Within r2SCAN+U, Li4Fe3F12 (P1) is found to have an E_hull (compound itself excluded from the hull) of 29 meV atom⁻¹.
Ba4B2ON4 (C2/m) was studied in DFT-HSE06, where its computed minimum direct band gap equals 2.19 eV.
Within DFT-HSE06, MoO3-II (P21/m) is found to have a computed minimum direct band gap of 4.29 eV. When MoO3 (orthorhombic alpha-MoO3, Pnma) is measured, the smallest direct gap is 3.2 eV (nanostructure, diffuse reflectance spectroscopy).
GeC4F4 (P21212) (species: H2O) was studied in r2SCAN+rVV10, where its energy release (−ΔE) on reactive uptake of H2O equals 1.03 eV per molecule and its H2O uptake by weight in the first reaction step equals 30.5 %.